Formula & Space group & System & observed & Method & Remark & Result \\
\hline
ordered Hf$_{0.4}$Zr$_{0.4}$Ti$_{0.2}$N & R3m, #160 & - & - & r2SCAN & - & lattice parameter a 3.183 angstrom; c-axis length 38.95 angstrom \\
face-centered cubic iridium & - & - & a = 3.839 Å, density 22.5 g/cm³ (given as specific gravity) & PBEsol & - & lattice parameter a 3.833 angstrom; density 22.67 g/cc; nearest-neighbor distance averaged over all atoms 2.710 angstrom; mean interatomic distance between iridium and its 12 nearest neighbouring atoms 2.710 angstrom \\
CdO$_{3}$Zn$_{2}$ & P6$_{3}$mc, #186 & nitrogen at the oxygen position (next to 4 Zn), substitution level 1/18 & - & PBEsol & - & lattice parameter a 3.318 angstrom; c-axis length 16.59 angstrom; average distance from the dopant site to its 4 nearest neighbors 1.951 angstrom; ΔV$_{atom}$/V$_{atom}$ -0.120 % \\
O$_{8}$Sn$_{3}$Zn$_{2}$ & P6$_{3}$mc, #186 & - & - & r2SCAN & - & lattice parameter a 6.264 angstrom; c-axis length 9.309 angstrom \\
BaSi2 & Pnma & - & a = 8.92, b = 6.75, c = 11.57 Å (diffraction, on the paper's own axes) & PBEsol & - & lattice parameter a 8.873 angstrom; lattice constant b 6.652 angstrom; c-axis length 11.40 angstrom \\
CaF$_{2}$Na$_{2}$O & P4/mmm, #123 & cadmium at the sodium position, substitution level 1/8 & - & PBE & - & lattice parameter a 4.698 angstrom; c-axis length 4.679 angstrom; average distance from the dopant site to its 4 nearest neighbors 2.377 angstrom; ΔV$_{atom}$/V$_{atom}$ 1.322 % \\
HfSiC2 & P3m1 & P substituting for C (site 6 of 6), 5.56% P & - & PBE & - & lattice parameter a 3.348 angstrom; c-axis length 16.96 angstrom; average distance from the dopant site to its 4 nearest neighbors 2.373 angstrom; ΔV$_{atom}$/V$_{atom}$ 3.023 % \\
ordered Hf$_{0.5}$Ti$_{0.5}$O$_{2}$ & P2$_{1}$2$_{1}$2, #18 & fluorine at the oxygen position (next to 2 Hf and 1 Ti), 6.25% F doping & - & PBEsol & - & lattice parameter a 4.709 angstrom; lattice constant b 5.118 angstrom; c-axis length 5.652 angstrom; average distance from the dopant site to its 3 nearest neighbors 2.177 angstrom; ΔV$_{atom}$/V$_{atom}$ 1.272 % \\
GeMoSi$_{3}$Ta & P4mm, #99 & zinc at the silicon position (next to 1 Ge, 4 Mo, 4 Si and 1 Ta), 8.33% Zn doping & - & LDA & - & lattice parameter a 3.237 angstrom; c-axis length 8.091 angstrom; average distance from the dopant site to its 10 nearest neighbors 2.651 angstrom; ΔV$_{atom}$/V$_{atom}$ 0.581 % \\
Ga2MoO6 & P42/mnm & Cd substituting for Ga, 1 in 8 & - & PBE & - & lattice parameter a 4.694 angstrom; c-axis length 9.128 angstrom; average distance from the dopant site to its 6 nearest neighbors 2.242 angstrom; ΔV$_{atom}$/V$_{atom}$ 4.285 % \\
ordered Ta$_{0.5}$Nb$_{0.5}$B & Amm2, #38 & - & - & PBEsol & - & lattice parameter a 3.150 angstrom; lattice constant b 3.270 angstrom; c-axis length 8.668 angstrom \\
rock-salt SnTe & Fm-3m & - & a = 6.28 Å (cubic) & PBEsol & - & lattice parameter a 6.278 angstrom \\
hexagonal rhenium diboride & - & molybdenum at the rhenium position, 25% Mo doping & - & r2SCAN & - & lattice parameter a 2.905 angstrom; c-axis length 7.557 angstrom; average distance from the dopant site to its 8 nearest neighbors 2.307 angstrom; ΔV$_{atom}$/V$_{atom}$ 0.985 % \\
HgMgS2 & P3m1 & Ga substituting for Hg, 25% Ga & - & PBEsol & - & lattice parameter a 4.127 angstrom; c-axis length 6.443 angstrom; average distance from the dopant site to its 4 nearest neighbors 2.332 angstrom; ΔV$_{atom}$/V$_{atom}$ -1.236 % \\
L11 CuNi & R$\bar{3}$m, #166 & - & - & PBEsol & - & lattice parameter a 2.474 angstrom; c-axis length 12.20 angstrom; density 9.419 g/cc; nearest-neighbor distance averaged over all atoms 2.474 angstrom; smallest interatomic separation 2.474 angstrom \\
ordered Sn$_{0.25}$Si$_{0.75}$O$_{2}$ & C2, #5 & - & - & PBEsol & - & lattice parameter a 7.216 angstrom; lattice constant b 7.178 angstrom; c-axis length 7.232 angstrom; density 2.934 g/cc; nearest-neighbor distance averaged over all atoms 1.652 angstrom; mean interatomic distance between tin and its 4 nearest neighbouring atoms 1.944 angstrom \\
ordered In$_{0.25}$Ga$_{0.75}$S & P3m1, #156 & zinc at the indium position, substitution level 1/4 & - & PBE+D3(BJ) & - & lattice parameter a 3.660 angstrom; c-axis length 15.21 angstrom; average distance from the dopant site to its 4 nearest neighbors 2.356 angstrom; ΔV$_{atom}$/V$_{atom}$ -2.230 % \\
Al$_{3}$Cs & F222, #22 & - & - & r2SCAN & - & lattice parameter a 9.234 angstrom; lattice constant b 9.237 angstrom; c-axis length 15.77 angstrom \\
wurtzite zinc selenide & P6$_{3}$mc, #186 & antimony at the selenium position, +0.75% biaxial strain in the (0001) plane, 1/18 doping & - & PBEsol & - & lattice parameter a 4.009 angstrom; c-axis length 6.577 angstrom; average distance from the dopant site to its 4 nearest neighbors 2.561 angstrom; ΔV$_{atom}$/V$_{atom}$ 1.036 % \\
TiNbCN & P-1 & - & - & r2SCAN & - & lattice parameter a 3.085 angstrom; lattice constant b 5.345 angstrom; c-axis length 5.373 angstrom \\
SrCa2F6 & I4/mmm & In substituting for Ca, 25% In & - & r2SCAN & - & lattice parameter a 3.950 angstrom; c-axis length 16.82 angstrom; average distance from the dopant site to its 8 nearest neighbors 2.432 angstrom; ΔV$_{atom}$/V$_{atom}$ 1.771 % \\
Br$_{2}$K$_{2}$ORb$_{2}$ & Imm2, #44 & - & - & PBE & - & lattice parameter a 5.264 angstrom; lattice constant b 5.514 angstrom; c-axis length 17.19 angstrom \\
ordered Al$_{0.5}$Ga$_{0.5}$N & P3m1, #156 & - & - & r2SCAN & - & lattice parameter a 3.145 angstrom; c-axis length 5.096 angstrom \\
CNTi$_{2}$ & R$\bar{3}$m, #166 & (0001) biaxial strain ε = +1.5% (a {111} plane of the underlying cubic structure) & - & LDA & - & lattice parameter a 3.025 angstrom; c-axis length 14.52 angstrom \\
Zn4ZrSb2As2 & P4/mmm & - & - & PBEsol & doubtful: the k-mesh, or the interpolation on it, may be too coarse & lattice parameter a 3.933 angstrom; c-axis length 12.67 angstrom \\
CsCuO & Cmcm, #63 & fluorine at the oxygen position, 25% F doping & - & PBEsol & - & lattice parameter a 5.918 angstrom; lattice constant b 10.53 angstrom; c-axis length 4.948 angstrom; average distance from the dopant site to its 2 nearest neighbors 2.087 angstrom; ΔV$_{atom}$/V$_{atom}$ 1.956 % \\
AlCuTi$_{2}$ & P4/mmm, #123 & - & - & PBEsol & - & lattice parameter a 2.793 angstrom; c-axis length 15.14 angstrom \\
AgAuNi$_{4}$Sn$_{4}$ & Pm, #6 & arsenic at the tin position (site 2 of 4), 25% As doping & - & LDA & - & lattice parameter a 5.327 angstrom; lattice constant b 4.094 angstrom; c-axis length 7.163 angstrom; average distance from the dopant site to its 6 nearest neighbors 2.395 angstrom; ΔV$_{atom}$/V$_{atom}$ -3.198 % \\
AgAl$_{4}$ & P$\bar{6}$m2, #187 & - & - & PBEsol & - & lattice parameter a 2.883 angstrom; c-axis length 22.68 angstrom \\
Al$_{4}$CoRu & R$\bar{3}$m, #166 & - & - & PBE & - & lattice parameter a 4.074 angstrom; c-axis length 19.98 angstrom \\
ordered Ta$_{0.75}$Nb$_{0.25}$S$_{2}$ & C2/m, #12 & phosphorus at the sulfur position (site 3 of 4), 6.25% P doping & - & PBE+D3(BJ) & - & lattice parameter a 23.79 angstrom; lattice constant b 3.335 angstrom; c-axis length 5.777 angstrom; average distance from the dopant site to its 3 nearest neighbors 2.461 angstrom; ΔV$_{atom}$/V$_{atom}$ 0.101 % \\
ordered PbS$_{0.5}$Se$_{0.5}$ & P4/mmm, #123 & arsenic at the sulfur position, 10% As doping & - & PBEsol & - & lattice parameter a 4.238 angstrom; c-axis length 6.018 angstrom; average distance from the dopant site to its 6 nearest neighbors 2.963 angstrom; ΔV$_{atom}$/V$_{atom}$ -0.288 % \\